Computed values

Within PBEsol, the (1 0 0) face of C2 Nb2 Zr1 [No. 71] (4.8 Å film) is found to have a specific surface energy of 3.36 J m-2.

Within PBEsol, a neutral O vacancy in Mg3Al2Si3O12 [Ia-3d] (80-atom cell, from the pure elements) is found to have a defect formation enthalpy ΔH_f of 5.91 eV.

Within PBEsol, the (100) surface of Ba3Pd7In2 [C2/m] (9.4 Å film) is found to have a specific surface energy of 0.95 J m-2.

Y8GeAs4S3 [R-3m] was studied in r2SCAN, where its N(E) within ~0.4 eV of E_F equals 0.223 states/eV per atom.

Experimentally, WTe2 (1T' monolayer, Pmn21) has a band gap of 0.06 eV (monolayer, film, ARPES). A Ru atom occupying a W lattice site (RuW) in 2H-tungsten(IV) telluride [No. 194] (1 in 8) was studied in DD-RSH-CAM, where its calculated maximum bandgap in the neighbourhood of the Fermi energy equals 0.606 eV and its calculated gap between the highest occupied and lowest unoccupied levels equals 0.606 eV.

A Rh atom occupying a P lattice site (RhP) (site 1 of 5) in beryllium diphosphide (BeP2) [No. 15] (1 in 16) was studied in HSE06, where its lattice parameter along the a axis equals 10.03 Å, its unit cell dimension b equals 10.00 Å, its c equals 7.900 Å, its average nearest-neighbor distance at the 4-coordinate dopant site equals 2.227 Å and its relative change in mean atomic volume equals -0.030 %.

Within WC, a N atom occupying an O lattice site (NO) (next to 2 Cd, 1 Mg and 1 Zn) in Cd1 Mg1 O4 Zn2 [No. 6] (12.5% N) is found to have a M_tot per cell of 1 Bohr magnetons and a largest single-site spin moment (m_max) of 0.583 Bohr magnetons.

A P atom occupying a S lattice site (PS) (site 6 of 6) in S6 Se4 Sn4 Ta1 [No. 156] (1 in 18) was studied in rVV10, where its substitution energy equals 1.84 eV.

An As atom occupying a Cu lattice site (AsCu) in tricopper nitride (Cu3N) [No. 221] (1 in 24) was studied in HSE06, where its calculated gap between the highest occupied and lowest unoccupied levels equals 0.000 eV.

Cu1 Ge4 Ni3 Y2 [No. 115] was studied in PBEsol, where its N(E) within ~0.4 eV of E_F equals 0.454 states/eV per atom.

The (1 0 0) face of Ag2 Al1 [No. 12] (9.9 Å film) was studied in PBEsol, where its vacuum work function equals 4.42 eV.

Within HSE06, the (010) surface of HfZr3S6 [C2/m] (21.3 Å film) is found to have a vacuum work function of 3.94 eV.

When undoped MgSiO3 (enstatite, Pbca) is measured, the band gap is 8.8 eV (300 K, normal-incidence specular reflectance). Cr substituting for Si in MgSiO3 post-perovskite [Cmcm] (8.33% Cr) was studied in r2SCAN (remark: doubtful), where its calculated maximum bandgap in the neighbourhood of the Fermi energy equals 1.587 eV.

The (10-11) face of Au3 In3 Sb1 [No. 148] (13.2 Å film) was studied in r2SCAN, where its N(E) within ~0.2 eV of E_F equals 0.350 states/eV per atom.

Al4 Fe5 W1 [No. 123] was studied in HSE06, where its N(E) within ~0.2 eV of E_F equals 0.323 states/eV per atom, its spin polarization near the Fermi level equals -33.20 % and its largest single-site spin moment (m_max) equals 2.896 Bohr magnetons.

The (10-10) surface of SrCu2Sn [P63/mmc] (7.6 Å film) was studied in EV93 (remark: doubtful), where its N(E) within ~0.2 eV of E_F equals 0.584 states/eV per atom.